{"formula": "Si₂CGe", "sg": "P6̄m2, no. 187", "xc": "rev-vdW-DF2", "atomic volume [Å³/atom]": 19}
{"formula": "SnSiGe2", "sg": "R3m", "case": "-1% biaxial strain in the (10-10) plane", "xc": "GFN1-xTB (tight binding)", "atomic volume [Å³/atom]": 25}
{"formula": "Cu₃Al", "sg": "Pmmn, no. 59", "xc": "EAM (force field)", "remark": "doubtful: it relaxed to a cell whose proportions differ from the given one's by over 8%", "atomic volume [Å³/atom]": 13}
{"formula": "Y₂HfGeO₇", "sg": "Cm, no. 8", "case": "at 2.5 gigapascals", "xc": "r2SCAN+rVV10", "atomic volume [Å³/atom]": 12}
{"formula": "BaLa2Cu2O6", "sg": "I4/mmm", "xc": "PBE+D3", "atomic volume [Å³/atom]": 14}
{"formula": "lithium iodide (LiI)", "sg": "P6₃/mmc, no. 194", "experiment": "LiI (Fm-3m): volume 27.00 Å³/atom (diffraction)", "xc": "DFT-PBE", "atomic volume [Å³/atom]": 27}
{"formula": "NbPtAl₂", "sg": "Pmc2₁, no. 26", "xc": "DFT-PBEsol", "atomic volume [Å³/atom]": 16}
{"formula": "Sr₂MnFeO₆", "sg": "P4/mmm, no. 123", "case": "under biaxial strain of +0.75% in the (001) plane", "xc": "SevenNet-l3i5 (machine-learned potential)", "atomic volume [Å³/atom]": 12}
{"formula": "CdAlS₂Cl", "sg": "P2/m, no. 10", "xc": "DFT-r2SCAN", "atomic volume [Å³/atom]": 23}
{"formula": "ordered In₀.₇₅Al₀.₁₂₅Ga₀.₁₂₅S", "sg": "Amm2, no. 38", "xc": "DFT-PBE", "atomic volume [Å³/atom]": 27}
{"formula": "Th2P2SeS", "sg": "P21/m", "case": "at 2 GPa", "xc": "DFT-PBEsol", "atomic volume [Å³/atom]": 21}
{"formula": "ordered MgHf₀.₅Ti₀.₅O₃", "sg": "P4/mmm, no. 123", "xc": "MACE-MPA-0 (machine-learned potential)", "atomic volume [Å³/atom]": 13}
{"formula": "Cs2CuSbF6", "sg": "P4/mmm", "xc": "PBE+D3(BJ)", "atomic volume [Å³/atom]": 20}
{"formula": "ordered Sn₀.₅Ge₀.₂₅Si₀.₂₅O₂", "sg": "Pm, no. 6", "xc": "DFT-PBEsol", "atomic volume [Å³/atom]": 10}
{"formula": "InBNP", "sg": "P-6m2", "case": "at 1 GPa", "xc": "PBE+D3(BJ)", "atomic volume [Å³/atom]": 16}
{"formula": "ScSi₂NbO₈", "sg": "I4̄m2, no. 119", "case": "under biaxial strain of -2.4% in the (110) plane", "xc": "LAK", "atomic volume [Å³/atom]": 10}
{"formula": "ordered GaP₀.₂₅As₀.₂₅Sb₀.₅", "sg": "Cm, no. 8", "case": "under biaxial strain of +0.8% in the (001) plane", "xc": "SevenNet-0 (machine-learned potential)", "atomic volume [Å³/atom]": 26}
{"formula": "CoPt₃SiGe₃", "sg": "Pm, no. 6", "xc": "DFT-PBEsol", "atomic volume [Å³/atom]": 15}
{"formula": "TaNBr", "sg": "P3̄m1, no. 164", "case": "under biaxial strain of +3% in the (0001) plane", "xc": "PBE+D3(BJ)", "atomic volume [Å³/atom]": 18}
{"formula": "germanium (Ge)", "experiment": "volume 22.63 Å³/atom (diffraction)", "xc": "DFT-PBE", "atomic volume [Å³/atom]": 24}
{"formula": "cubic cadmium sulfide", "sg": "F4̄3m, no. 216", "experiment": "volume 24.81 Å³/atom (diffraction)", "xc": "PET-OMat-S (machine-learned potential)", "atomic volume [Å³/atom]": 26}
{"formula": "Ca₂Si₂AsP₂Cl₃", "sg": "Cm, no. 8", "xc": "DFT-PBE", "atomic volume [Å³/atom]": 26}
{"formula": "MgZn₂O₃", "sg": "Cmc2₁, no. 36", "case": "[010] axis strained uniaxially by -0.8%", "xc": "rigid-ion Morse (force field)", "atomic volume [Å³/atom]": 12}
{"formula": "WIr₃O₈", "sg": "R3̄, no. 148", "case": "under biaxial strain of +2.4% in the (0001) plane", "xc": "PET-OMAD-S (machine-learned potential)", "atomic volume [Å³/atom]": 10}